Calculated properties

| Crystal | Space group | System | Theory | Calculated minimum direct energy gap [eV] | experimental value |
|---|---|---|---|---|---|
| rhombohedral N$_{2}$O$_{2}$Pt | #166 | pressurized to 3 GPa | rVV10 | 2.123 | - |
| tetragonal Cu$_{2}$GaInSe$_{4}$ | #82 | - | r2SCAN+D3(BJ)-ATM | 0.359 | - |
| La3TaO7 | Cmcm | on the lattice of Y3TaO7 | r2SCAN+rVV10 | 4.276 | unstrained La3TaO7 (orthorhombic weberite, Cmcm): band gap = 4.6 eV |
| tetragonal MgO$_{2}$Zn | #129 | pressurized to 4.5 GPa | HSE | 4.864 | MgO2Zn (alloy, P63mc): band gap = 4.5 eV (film) |
| cubic AlCa$_{2}$O$_{6}$Ta | #225 | - | LDA | 3.507 | - |
| orthorhombic Al$_{2}$GaP$_{3}$ | #20 | - | DD-r2SCANH+SOC | 2.495 | - |
| orthorhombic AlInPSb | #25 | pressurized to 2 GPa | B3PW91 | 1.346 | - |
| cubic AgCdH$_{6}$Ir | #216 | - | GGA-PBEsol | 2.929 | - |